DFT results

InGa₂ScN₄ (P4̄2m), uniaxially strained by +2% along [100] | B3LYP | calculated minimum direct energy gap 3.410 eV
CoSb₃ (Im3̄) | PBE | G_VRH 57.96 GPa | E_Hill 141.7 GPa | single-crystal elastic constant C11 182.3 GPa | single-crystal elastic constant C12 36.35 GPa | single-crystal elastic constant C44 49.64 GPa | Poisson's ratio (Hill) 0.222 [observed: shear modulus 57 GPa (skutterudite, 298 K, 95% dense), Young's modulus 148 GPa (ultrasound and nanoindentation), Poisson's ratio 0.23 (skutterudite, 298 K, 99% dense)]